Simulation summary

CdAuRb2 (R3m) was studied in the Boltzmann equation for a metal (on r²SCAN's electron-phonon coupling, with PBEsol's spin-orbit correction) (remark: relaxed again to a c axis 8% longer than its try's), where its electron MFP at 300 K (r²SCAN, incl. SOC correction if any) equals 12.5 nm and its ρ_ph(300 K) from r2SCAN with any SOC correction equals 21.39 micro-ohm cm.
Er3CSe2 (P-3m1) was studied in r²SCAN, where its elastic shear modulus equals 67 GPa and its Young's modulus equals 164 GPa.
xenotime-type scandium phosphate was studied in HSE, where its calculated minimum vertical gap between the valence and conduction bands equals 7.05 eV.
lanthanum stannate (La2Sn2O7) (Fd-3m) was studied in HSE, where its calculated minimum vertical gap between the valence and conduction bands equals 4.48 eV, its calculated electronic band gap E_g with SOC included equals 4.46 eV, its crystallographic density D_x equals 6.80 g/cc and its energy relative to the most stable decomposition products equals -112 meV atom⁻¹. Measurements on it find an optical gap of 3.93 eV (cubic, hydrothermal powder, 13 nm crystallites, from absorption edge, UV-vis diffuse reflectance).
The (101) surface of N (P42/mnm) was studied in r²SCAN+rVV10, where its surface energy σ equals 0.0 J/m^2.
Sr2MgIrO6 (I4/m) was studied in r²SCAN, where its crystallographic density D_x equals 6.63 g/cc, its energy relative to the most stable decomposition products equals -74 meV atom⁻¹ and its energy of cohesion equals 5.26 eV atom⁻¹.
Zn3Rh4La2 (Cmce) was studied in anisotropic Eliashberg theory in r²SCAN, where its r2SCAN superconducting critical temperature from the anisotropic Eliashberg equations with any spin–orbit coupling (SOC) correction applied equals 0.2 K.
Pb2Pd3Te2 (Pmmn) was studied in r²SCAN+rVV10, where its volume equals 24 Å^3/atom. In experiments on it, the volume is 23.04 Å³/atom (diffraction).
Within r²SCAN, Nb2Mn4O9 (P-3c1) is found to have a total magnetic moment per atom of 0.0 μB per atom.
Within r²SCAN+rVV10, HfSiTe3 (Pnma) is found to have a heat of formation of -0.5 eV atom⁻¹.
VAlO3 (R-3) was studied in r²SCAN+U (remark: without LO-TO splitting), where its highest Γ-point phonon frequency equals 737 1/cm.
Within GGA-PBEsol, Bi3In3Y10 (P-62m) (wavelength: 633, thickness: 10) is found to have a b* value of 5, a C* of 5, a solar absorptivity of a planar surface of 50 %, a daylight transmittance at a film thickness of 10 nm of 28 %, a hyperbolic bandwidth of 0.00 eV and a reflectance difference between polarizations at 633 nm of 3 points.
Within r²SCAN, the (211) surface plane of SnNi2Er2 (P4/mbm) (nonmagnetic calculation) is found to have a surface energy σ of 1.3 J/m^2.
HgAg2GeS4 (Pc) was studied in Boltzmann equation in r²SCAN, where its mean phonon Γ/ω at 300 K (r2SCAN BTE) equals 8.77 %.
Within HSE, ilmenite-type lithium metaarsenate is found to have a calculated minimum vertical gap between the valence and conduction bands of 6.23 eV, a calculated electronic band gap E_g with SOC included of 6.01 eV, a crystallographic density D_x of 4.53 g/cc and an energy relative to the most stable decomposition products of -23 meV atom⁻¹. Measurements on LiAsO3 (C2/c) find a density of 3.66 g/cm³ (single crystal, pycnometry).
Cd3I2 (C2/m) was studied in r²SCAN+D4, where its crystallographic density D_x equals 5.78 g/cc and its energy relative to the most stable decomposition products equals 100 meV atom⁻¹.
Within r²SCAN+rVV10, RhLaSe3 (Pnma) is found to have a crystallographic density D_x of 7.23 g/cc, an energy relative to the most stable decomposition products of -3 meV atom⁻¹ and an energy of cohesion of 5.07 eV atom⁻¹.
magnesium metastannate (MgSnO3) (Pbca) was studied in r²SCAN, where its heat of formation equals -2.1 eV atom⁻¹.
Within r²SCAN, CoSrBaN2 (C2/m) is found to have a crystallographic density D_x of 5.43 g/cc, an energy relative to the most stable decomposition products of 90 meV atom⁻¹ and an energy of cohesion of 4.18 eV atom⁻¹.
Within an optimally tuned hybrid (PBE-based, with a spin-orbit correction), Bi3SbO7 (P-1) is found to have a min. direct gap minus E_g (optimally tuned hybrid DFT) of 0.09 eV.
Within the Bethe-Salpeter equation (on r²SCAN's bands), Al2C4As2N2H16S7 (C2/c) is found to have a BSE binding energy of the lowest singlet exciton of 0.948 eV, an energy offset ΔE of the lowest optically bright exciton from the lowest singlet state of 221 meV, an energy difference ΔE between the first non-dark singlet state and the lowest singlet state of 15 meV, a first bright exciton's total oscillator strength of 0.09 per nm³, an oscillator strength of the first bright exciton along its strongest polarization direction of 0.3 per nm³ and an exciton singlet–triplet splitting of 395.6 meV.
RbPSe3 (P3121) was studied in r²SCAN's bands fitted to HSE06's (with spin-orbit coupling), where its band gap used in the calculation (HSE06 with spin-orbit coupling) equals 1.90 eV.
Within r²SCAN+U, perovskite neodymium manganite is found to have a heat of formation of -3.0 eV atom⁻¹.
orthorhombic perovskite gadolinium orthogallate was studied in r²SCAN, where its crystallographic density D_x equals 8.11 g/cc, its energy relative to the most stable decomposition products equals 24 meV atom⁻¹ and its energy of cohesion equals 5.99 eV atom⁻¹.
Within r²SCAN, TiAl4O8 (C2/m) is found to have a total magnetic moment per atom of 0.0 μB per atom.
Within r²SCAN, CoMnSi2 (P2_1) is found to have a volume of 11 Å^3/atom.
Within r²SCAN, ZrSrP2 (R-3m) is found to have a crystallographic density D_x of 4.32 g/cc, an energy relative to the most stable decomposition products of -28 meV atom⁻¹, an energy of cohesion of 5.00 eV atom⁻¹ and a DOS at the Fermi level of 0.10 per eV per atom.
Al2BiAs (P-4m2) was studied in r²SCAN+rVV10, where its largest principal value of the r2SCAN BTE lattice thermal conductivity tensor at 300 K equals 29.90 W m-1 K-1.
Within r²SCAN, BeIn2O4 (Pnma) is found to have an elastic shear modulus of 64 GPa and a Young's modulus of 170 GPa.
Within r²SCAN, Sn9TiO20 (C2/m) is found to have a maximum over directions of the r2SCAN lattice thermal conductivity (LTC) at 300 K of 28.08 W m-1 K-1.
The (100) surface plane of Al2Ca3Sb4 (Pnnm) was studied in r²SCAN (remark: may be polar), where its surface energy σ equals 0.6 J/m^2.
The (21-30) surface of YRu3B2 (P6/mmm) was studied in r²SCAN, where its surface energy σ equals 2.4 J/m^2.